Calculated properties

* Sr$_{2}$SnS$_{4}$ in Ama2: DFT-HSE06 calculated min. direct gap 3.62 eV, calculated energy gap including spin-orbit interaction 3.58 eV
* CuGaSeS in I2$_{1}$2$_{1}$2$_{1}$: DFT-HSE06 calculated min. direct gap 1.79 eV [experiment: CuGaSeS (I-42d): optical gap 1.92 eV (temperature not clearly stated, probably 77 K, absorption)]
* Ba$_{3}$GaN$_{3}$ in P6$_{3}$/m: r2SCANh calculated min. direct gap 1.25 eV, calculated energy gap including spin-orbit interaction 1.14 eV, calculated density 5.44 g/cm3, formation energy with respect to competing phases -2 meV atom⁻¹
* Sr4Ta2O9 in P-3c1: DFT-HSE06 calculated min. direct gap 5.79 eV, calculated energy gap including spin-orbit interaction 5.79 eV, calculated density 6.21 g/cm3, formation energy with respect to competing phases 34 meV atom⁻¹ [experiment: Sr4Ta2O9 (cubic): band gap 4.81 eV (powder)]
* Cu$_{2}$ZnO$_{4}$ in I4$_{1}$/amd: DFT-HSE06 calculated min. direct gap 2.39 eV
* CuGeAsTe in Pca2$_{1}$: DFT-HSE06 calculated min. direct gap 0.37 eV, calculated energy gap including spin-orbit interaction 0.25 eV
* NaVO2F2 in P21: r2SCAN+rVV10 calculated min. direct gap 3.17 eV
* LuAG garnet: DFT-HSE06 calculated min. direct gap 6.66 eV [experiment: optical gap 7.28 eV (8 K, host exciton peak)]